First-principles data

We ran LDA on CdTiO3 [Pnma] (remark: doubtful: it includes the strain energy of another functional's geometry) and found that its total-energy difference E − E_Imma is -12.23 meV atom⁻¹. When BiAlO3 [R3] is calculated with SevenNet-0 (machine-learned potential), the E_f is -2.0 eV atom⁻¹. In the lab, TlI (Pm-3m) shows a volume of 36.99 Å³/atom (diffraction). We ran rev-vdW-DF2 on cubic TlI and found that its V/N is 37 Å³/atom. In the lab, LiCl (Fm-3m) shows a band gap of 9.4 eV. We ran GW (G₀W₀@PBEsol) on rock-salt LiCl [Fm-3m] and found that its calculated smallest direct gap is 8.730 eV. We ran PET-OMat-S+D3(BJ) (machine-learned potential) on tetragonal ordered Cs₀.₅K₀.₅PbCl₃ [P4/mmm, no. 123] and found that its lowest optical phonon frequency at Γ (imaginary shown as negative) is -55.32 cm^-1. Experimentally, MgTiO3 (geikielite, R-3) has a band gap of 3.7 eV. When MgTiO3 [P4mm] is calculated with GW (G₀W₀@PBE), the calculated E_gap is 4.5 eV. Measurements on Ga2S3 (γ, F-43m) at ambient pressure find an electronic permittivity of 5.8 (298 K, infrared reflectivity). When orthorhombic Ga₂S₃ [Imm2, no. 44] (4 GPa) is calculated with LDA, the lowest optical phonon frequency at Γ (imaginary shown as negative) is 82.05 cm^-1, the average high-frequency dielectric constant is 7.067 and the directionally averaged long-wavelength refractive index is 2.659. When orthorhombic LiScHf₂O₆ [Pmm2, no. 25] is calculated with MACE-MPA-0 (machine-learned potential), the lowest optical phonon frequency at Γ (imaginary shown as negative) is -156.1 cm^-1. We ran r2SCAN on a 2D slab of MoReTe₄ and found that its work function is 4.5 eV. When tetragonal ordered PbZr₀.₅Ti₀.₅O₃ [P4/mmm, no. 123] (5 GPa) is calculated with PBE, the lowest optical phonon frequency at Γ (imaginary shown as negative) is -239.4 cm^-1. When orthorhombic PtNi₃ [Pmmm, no. 47] (ε_[010] = +2.4%, uniaxial) is calculated with WC, the V/N is 12 Å³/atom. Experiment gives BaTiO3 (P4mm) a size of the birefringence of 0.097 (single crystal, at 450 nm). We ran PBEsol on tetragonal BaTiO₃ [P4mm, no. 99] (remark: doubtful) and found that its birefringence n_∥ − n_⊥ relative to the optic axis is -0.158. We ran WC+SOC on Cu3In [Pm-3m] and found that its electronic density of states near the Fermi level (within about 0.2 eV) is 0.290 states/eV per atom and its average Fermi velocity is 11.46 10⁵ m/s. When trigonal ordered Ge₀.₂₅Si₀.₇₅ [P3m1, no. 156] (ε_[0001] = -1.6%, uniaxial) is calculated with PBE0@PBE, the calculated smallest direct gap is 1.681 eV. When tetragonal TaAs [I4₁md, no. 109] (-2.25% biaxial (001) strain at constant perpendicular cell length) is calculated with HSE03, the calculated E_gap is 0.0 eV. When trigonal ordered Mg₀.₅Zn₀.₅S₀.₅Se₀.₅ [P3m1, no. 156] is calculated with LDA, the E_f is -1.0 eV atom⁻¹. When orthorhombic BaPbZr₂O₆ [Pmm2, no. 25] (ε_[100] = -3.6%, uniaxial) is calculated with PBE (remark: doubtful), the CBM effective mass is 0.73 mₑ. When monoclinic Pt₇NiGe₃Si₅ [Pm, no. 6] (under biaxial strain of -2.4% in the (001) plane) is calculated with PBEsol, the maximum first-shell bond length around platinum is 3.152 Å and the (001) out-of-plane strain is 3.034 %. We ran PET-OMAD-S (machine-learned potential) on monoclinic Cu₃PS₄ [Pm, no. 6] (under biaxial strain of -0.8% in the (001) plane) and found that its energy relative to the unstrained structure is 0.916 meV atom⁻¹ and its average in-plane normal stress (+ tensile, − compressive) is -1.131 GPa. We ran r2SCAN on cubic Sr₂HfSnO₆ [Fm3̄m, no. 225] (remark: doubtful) and found that its directionally averaged hole effective mass (harmonic mean) is 1.218 mₑ. When WHfO4 [P-421m] is calculated with PBEsol, the electronic density of states near the Fermi level (within about 0.4 eV) is 0.367 states/eV per atom. We ran PBE on Nb2AsP [Imm2] (+2% uniaxial strain along [001]) and found that its electronic density of states near the Fermi level (within about 0.4 eV) is 0.302 states/eV per atom, its energy relative to the unstrained structure is 3.522 meV atom⁻¹ and its uniaxial stress (tension positive) is 3.444 GPa. When rhombohedral PdSnSb₂ [R3m, no. 160] (shear strain of +1.5% between the [112̄0] and [11̄00] directions) is calculated with LAK, the electronic density of states near the Fermi level (within about 0.2 eV) is 0.367 states/eV per atom and the average Fermi velocity is 7.500 10⁵ m/s. We ran PBEsol on orthorhombic Ti₃VO₈ [C222, no. 21] (ε_[100] = -2%, uniaxial) and found that its maximum first-shell bond length around vanadium is 1.952 Å and its ⟨ε_⊥⟩ is 0.891 %. We ran PBEsol on V3Fe [Fm-3m] and found that its lowest optical phonon frequency at Γ (imaginary shown as negative) is 270.2 cm^-1. When monoclinic Co₂Ni₁₁In₉ [C2/m, no. 12] is calculated with PBE, the V/N is 15 Å³/atom. When TiNb3O8 [P2/m] (on the lattice of TiV3O8) is calculated with PBEsol, the electronic density of states near the Fermi level (within about 0.4 eV) is 0.417 states/eV per atom. When rhombohedral SrZnSn₂O₆ [R3, no. 146] (in the unit cell of ZnCdSn₂O₆) is calculated with PW91+U, the calculated smallest direct gap is 2.160 eV. When InPGe [P63/mmc] is calculated with PET-OMat-S (machine-learned potential) (remark: doubtful: it relaxed to a cell whose proportions differ from the given one's by over 8%), the E_f is 0.3 eV atom⁻¹. When CaC2-type CaO₂ is calculated with PBE+D3(BJ) (remark: without LO-TO splitting), the ω_max(Γ) is 891 cm^-1. When tetragonal ThSbSe [P4/nmm, no. 129] is calculated with PBEsol, the B_0 is 88 GPa. When SiGe [Ama2] (+1% uniaxial strain along [010]) is calculated with PBE, the calculated smallest direct gap is 0.428 eV.